At the MACE-MPA-0 (machine-learned potential) level, Zr$_2$V$_3$Ir (#166) shows a volume per atom of 17 Å³/atom.
At the GGA-PBEsol level, aurous sulfide (Au$_2$S) (#224) (+1.6% uniaxial deformation along [111]) shows a volume per atom of 24 Å³/atom. Experimentally, unstrained Au2S (Pn-3m) has a volume of 21.09 Å³/atom (diffraction).
At the BEEF-vdW level, Ca4AlAs (P4/mmm) shows a volume per atom of 33 Å³/atom.
At the r2SCAN+SOC level, NbMoGe$_4$ (#12) shows a volume per atom of 16 Å³/atom.
At the GGA-PBEsol level, Nb$_3$Ru (#225) shows a volume per atom of 16 Å³/atom.
According to PET-OMAD-S (machine-learned potential), InAlPAs (P2221) has a volume per atom of 24 Å³/atom.
According to r2SCAN+rVV10, YTl2BiSeS3 (Pm) has a volume per atom of 27 Å³/atom.
According to GGA-PBEsol, Fe$_3$AlNi$_2$ (#156) (remark: doubtful) has a volume per atom of 11 Å³/atom.
At the N12 level, CaAgSi$_3$ (#107) shows a volume per atom of 18 Å³/atom.
According to PET-MAD-S 1.6 (machine-learned potential), Y2PtPd (Fm-3m) has a volume per atom of 21 Å³/atom.
According to vdW-DF3-opt1, LaInCN2O2 (P3m1) has a volume per atom of 15 Å³/atom.
At the r²SCAN level, rhombohedral ordered GeS₀.₂₅Se₀.₂₅Te₀.₅ (R3m) (P = 3 GPa) shows a volume per atom of 23 Å³/atom.
According to r²SCAN, La$_4$SnPb$_3$O$_4$ (#107) has a volume per atom of 24 Å³/atom.
According to r2SCAN+D3(BJ)-ATM, Cs$_2$LiInCl$_6$ (#164) (+1.5% uniaxial deformation along [1$\bar{1}$00]) has a volume per atom of 29 Å³/atom. Measurements on unstrained Cs2LiInCl6 (R-3m) find a volume of 28.02 Å³/atom (diffraction).
According to GFN1-xTB (tight binding), B2NP (P-4m2) (+1.2% biaxial strain in the (110) plane) has a volume per atom of 9 Å³/atom.
According to GGA-PBEsol, CaRuNiO$_6$ (#149) has a volume per atom of 12 Å³/atom.
According to r2SCAN+SOC, BaMgPtGe$_2$ (#119) has a volume per atom of 22 Å³/atom.
According to r2SCAN+D3(BJ), Zr$_3$S$_2$ (#139) has a volume per atom of 19 Å³/atom.
At the r2SCAN-L level, ordered Cd$_{0.5}$Hg$_{0.5}$S (#115) shows a volume per atom of 26 Å³/atom.
At the r2SCAN+D3(BJ) level, ordered Ba$_{0.8}$Sr$_{0.2}$Te (#166) shows a volume per atom of 42 Å³/atom.
At the SevenNet-0 (machine-learned potential) level, BaLaZnNbO$_6$ (#1) shows a volume per atom of 14 Å³/atom.
At the GGA-PBEsol level, ScMo5 (P4/mmm) shows a volume per atom of 16 Å³/atom.
At the HSE06+D3(BJ) level, ZrW2S6 (C2/m) shows a volume per atom of 18 Å³/atom.
At the HSE06 level, HgIn4Bi4Se (R3m) shows a volume per atom of 37 Å³/atom.
At the MACE-MPA-0 (machine-learned potential) level, Ag2SnCdCl6 (R3) shows a volume per atom of 27 Å³/atom.
According to GGA-PBEsol, zinc-blende MgSe (F-43m) (-2.4% biaxial strain in the (111) plane) has a volume per atom of 25 Å³/atom.
At the optB86b-vdW level, ZnSc$_2$GeN$_4$ (#6) shows a volume per atom of 13 Å³/atom.
At the GGA-PBEsol level, LiVI$_3$ (#194) (remark: not the ground state) shows a volume per atom of 34 Å³/atom.
According to GGA-PBEsol, MgCuF$_4$ (#14) has a volume per atom of 11 Å³/atom.
According to GGA-PBEsol, ScInS$_3$ (#161) has a volume per atom of 21 Å³/atom.
At the GGA-PBEsol level, VCuAl$_2$ (#123) shows a volume per atom of 13 Å³/atom.
According to revTPSS, InAl$_3$Sb$_2$P$_2$ (#156) (+1% uniaxial deformation along [1$\bar{1}$00]) has a volume per atom of 26 Å³/atom.